Computed values

formula  space group  system  functional  remark  minimum direct G0W0 band gap (r2SCAN starting point) [eV]  minimum direct gap minus fundamental gap from G0W0 on top of r2SCAN [eV]  observed
tetragonal Ba3Lu2O6  I4/mmm, tetragonal  -  G₀W₀@r2SCAN  -  4.01  0.00  -
monoclinic Ac2TiSeS4  P2_1, monoclinic  start: r²SCAN  G₀W₀@r2SCAN  -  1.08  0.00  -
orthorhombic Sr2TmNbO6  Imm2, orthorhombic  -  G₀W₀@r2SCAN  4f levels left out  5.13  0.01  -
ilmenite-type NaNbO3  R-3  -  G₀W₀@r2SCAN  -  6.31  0.00  NaNbO3 (Pbcm): smallest direct gap = 4.45 eV (295 K, spectroscopic ellipsometry)
rhombohedral AlSe  R3m, rhombohedral  start: r²SCAN  G₀W₀@r2SCAN  -  3.49  1.09  -
orthorhombic RbAu  Pnma, orthorhombic  start: r²SCAN  G₀W₀@r2SCAN  -  1.32  0.01  -
rhombohedral Ca2AlAsS2  R3m, rhombohedral  start: r²SCAN  G₀W₀@r2SCAN  -  3.16  0.49  -
orthorhombic LiCaH3  Pnma, orthorhombic  -  G₀W₀@r2SCAN  -  5.10  0.00  -
Ba2CaWO6  Fm-3m  -  G₀W₀@r2SCAN  -  4.80  0.05  Ba2CaWO6 (I4/m): band gap = 3.6 eV (powder, diffuse reflectance)
orthorhombic Ca3In2As4  Pnnm, orthorhombic  start: r²SCAN  G₀W₀@r2SCAN  -  1.07  0.00  -
γ-CsPbCl3  -  start: r²SCAN  G₀W₀@r2SCAN  -  4.34  0.00  -
trigonal Cs2Au2Bi  P-3m1, trigonal  start: r²SCAN  G₀W₀@r2SCAN  -  2.14  0.08  -
KNaBr2  R-3m  start: r²SCAN  G₀W₀@r2SCAN  -  7.37  0.00  -
PbSb2O6-type SrSb2O6  P-31m  start: r²SCAN  G₀W₀@r2SCAN  -  5.95  0.25  -
Ag2TiBr6  R-3  -  G₀W₀@r2SCAN  -  2.21  0.06  -
vacancy-ordered double perovskite Rb2HfBr6  -  -  G₀W₀@r2SCAN  -  5.71  0.00  -
TlPb2ScS4  Cmmm  start: r²SCAN  G₀W₀@r2SCAN  -  1.96  0.80  -
delafossite AgScO2  -  -  G₀W₀@r2SCAN  -  4.34  0.64  -
pyrite-type MgTe2  Pa-3  start: r²SCAN  G₀W₀@r2SCAN  -  2.23  0.02  -
rhombohedral Rb4BeP2  R-3m, rhombohedral  start: r²SCAN  G₀W₀@r2SCAN  -  2.39  0.15  -
K2Ni3S4  Fddd  start: r²SCAN  G₀W₀@r2SCAN  -  1.63  0.11  -
olivine-type LiMgPO4  -  -  G₀W₀@r2SCAN  -  9.41  0.00  -
cubic CsTaF6  Fm-3m, cubic  -  G₀W₀@r2SCAN  -  11.85  0.00  -
rhombohedral NaInSe2  R-3m, rhombohedral  start: r²SCAN  G₀W₀@r2SCAN  -  2.54  0.27  -